DFT results

YZr2N3 [I4/mmm] by r2SCAN => formation enthalpy -1.93 eV atom⁻¹
NaBa₃Ru₂O₉ [P6₃/mmc] by HSE06 (remark: not the ground state; doubtful: it includes the strain energy of another functional's geometry) => formation enthalpy -1.88 eV atom⁻¹
SrPtZn [P-6m2] by MACE-MPA-0 (machine-learned potential) => formation enthalpy -0.71 eV atom⁻¹
Cu₄In₂SnBi [Pmm2] by MACE-MPA-0 (machine-learned potential) => formation enthalpy 0.04 eV atom⁻¹
LaY4As5 [C2/m] by MACE-MPA-0 (machine-learned potential) => formation enthalpy -1.55 eV atom⁻¹
Sn₃S₄Se₂ [R3] by LAK (remark: doubtful: it includes the strain energy of another functional's geometry) => formation enthalpy -0.44 eV atom⁻¹
Sb₄SiSe₈ [F-43m] by MACE-MPA-0 (machine-learned potential) => formation enthalpy -0.27 eV atom⁻¹
Ga₃Al₃Sb₂PAs₃ [Cm] by vdW-DF2 => formation enthalpy -0.41 eV atom⁻¹
PtF₄ [I4₁md] by rSCAN (remark: doubtful: it includes the strain energy of another functional's geometry) => formation enthalpy -1.45 eV atom⁻¹ [measured: PtF4 (Fdd2): formation enthalpy = -681.2 kJ/mol (at 298 K, by solution calorimetry)]
Co₂RhAg₂Al₅ [Amm2] by PBEsol => formation enthalpy -0.45 eV atom⁻¹
Co₄Hf₂Si₃Ge [Amm2] by HSE06 => formation enthalpy -0.53 eV atom⁻¹
CaCo2Si2N [I4/mmm] by r2SCAN => formation enthalpy -0.74 eV atom⁻¹